Crystal; Symmetry; Case; measured; Theory; Result
ordered Cd0.4Hg0.2Zn0.4S; No. 8; under uniaxial strain of -0.5% in the [010] direction; -; DFT (PBE); "cell parameter a 13.42 angstrom; b 4.017 angstrom; c 9.980 angstrom; ρ 5.047 g/cc; average nearest-neighbor distance ⟨dNN⟩ 2.441 angstrom; minimum first-shell coordination distance d_min of Zn 2.352 angstrom"
ordered AlP0.5As0.5; No. 160; under biaxial strain of -3% in the (0001) plane; -; DFT (PBEsol); "cell parameter a 3.823 angstrom; c 19.65 angstrom; ρ 3.201 g/cc; average nearest-neighbor distance ⟨dNN⟩ 2.365 angstrom; minimum first-shell coordination distance d_min of P 2.351 angstrom; d_max from P to its first coordination shell 2.364 angstrom"
MnP-type tungsten phosphide; No. 62; at a pressure of 6 GPa; "WP (MnP-type orthorhombic, Pnma): a = 5.722, b = 3.243, c = 6.211 Å (300 K, Pnma setting, powder X-ray diffraction, on the paper's own axes); WP (Pnma) at ambient pressure: density 12.365 g/cm³ (X-ray)"; DFT (PBE); "cell parameter a 5.696 angstrom; b 3.229 angstrom; c 6.228 angstrom; ρ 12.46 g/cc; average nearest-neighbor distance ⟨dNN⟩ 2.461 angstrom; minimum first-shell coordination distance d_min of W 2.461 angstrom"
CuAgO; No. 67; -; -; DFT (PBEsol); "cell parameter a 5.931 angstrom; b 7.558 angstrom; c 3.918 angstrom; ρ 7.087 g/cc; average nearest-neighbor distance ⟨dNN⟩ 1.907 angstrom"
ordered CuScS1.5Se0.5; No. 5; -; -; DFT (PBEsol); "cell parameter a 12.48 angstrom; b 5.503 angstrom; c 5.339 angstrom; ρ 3.894 g/cc; average nearest-neighbor distance ⟨dNN⟩ 2.334 angstrom; lattice parameter β (conventional cell) 114.1 deg"
CuRb5Se3; No. 189; -; -; DFT (PBE); "cell parameter a 9.105 angstrom; c 5.189 angstrom; ρ 3.244 g/cc; average nearest-neighbor distance ⟨dNN⟩ 3.003 angstrom; minimum first-shell coordination distance d_min of Rb 3.368 angstrom; d_max from Rb to its first coordination shell 3.535 angstrom"
ordered Cs0.5Li0.5NbO3; No. 155; -; -; DFT (PBEsol); "cell parameter a 5.683 angstrom; c 13.93 angstrom; ρ 5.392 g/cc; average nearest-neighbor distance ⟨dNN⟩ 2.171 angstrom"
Mo2RhPt; Pmm2; -0.8% biaxial strain in the (100) plane; -; DFT (PBEsol); "cell parameter a 2.800 angstrom; b 4.386 angstrom; c 4.743 angstrom; ρ 13.96 g/cc; average nearest-neighbor distance ⟨dNN⟩ 2.710 angstrom; minimum first-shell coordination distance d_min of Mo 2.704 angstrom"
In4CuAg; No. 97; under biaxial strain of -3% in the (110) plane; -; DFT (PBEsol); "cell parameter a 6.773 angstrom; c 5.184 angstrom; ρ 8.821 g/cc; average nearest-neighbor distance ⟨dNN⟩ 2.775 angstrom; minimum first-shell coordination distance d_min of Cu 2.592 angstrom; d_max from Cu to its first coordination shell 2.909 angstrom"
paraelectric LN; -; -; "a = 5.138, c = 13.499 Å (diffraction); LiNbO3 (R3c): density 4.64 g/cm³ (298 K)"; DFT (PBE); "cell parameter a 5.222 angstrom; c 13.78 angstrom; ρ 4.525 g/cc; average nearest-neighbor distance ⟨dNN⟩ 1.989 angstrom; minimum first-shell coordination distance d_min of Li 1.988 angstrom; d_max from Li to its first coordination shell 1.988 angstrom"
Hf2PbCaO6; No. 123; -; -; DFT (PBEsol); "cell parameter a 4.082 angstrom; c 8.172 angstrom; ρ 8.540 g/cc; average nearest-neighbor distance ⟨dNN⟩ 2.201 angstrom"
Bi3SbSe6; -; sheet, +1% uniaxial strain in its plane, at right angles to a shortest lattice vector; -; DFT (PBEsol); "cell parameter a 4.073 angstrom; b 7.150 angstrom; average nearest-neighbor distance ⟨dNN⟩ 2.848 angstrom; out-of-plane distance between the outermost atoms 6.937 angstrom; minimum first-shell coordination distance d_min of Se 2.738 angstrom; d_max from Se to its first coordination shell 3.082 angstrom"
ordered Ge0.25Si0.75; No. 11; -; -; DFT (PBE); "cell parameter a 6.433 angstrom; b 3.896 angstrom; c 6.746 angstrom; ρ 3.082 g/cc; average nearest-neighbor distance ⟨dNN⟩ 2.380 angstrom; lattice parameter β (conventional cell) 90.02 deg"
ordered W0.5Mo0.5Se0.5STe0.5; -; isolated sheet, uniaxial ε = -0.8% along the shortest lattice translation; -; DFT (PBEsol); "cell parameter a 3.238 angstrom; b 5.640 angstrom; average nearest-neighbor distance ⟨dNN⟩ 2.467 angstrom; out-of-plane distance between the outermost atoms 3.445 angstrom; minimum first-shell coordination distance d_min of S 2.394 angstrom; d_max from S to its first coordination shell 2.420 angstrom"
K2TaNbO6; P4mm; -1% biaxial strain in the (001) plane; -; DFT (PBE); "cell parameter a 3.971 angstrom; c 8.348 angstrom; ρ 5.651 g/cc; average nearest-neighbor distance ⟨dNN⟩ 2.103 angstrom; minimum first-shell coordination distance d_min of Nb 1.860 angstrom; d_max from Nb to its first coordination shell 2.313 angstrom"
BiCd3PAs2; No. 187; -; -; DFT (r2SCAN); "cell parameter a 4.694 angstrom; c 11.16 angstrom; ρ 5.669 g/cc; average nearest-neighbor distance ⟨dNN⟩ 2.631 angstrom"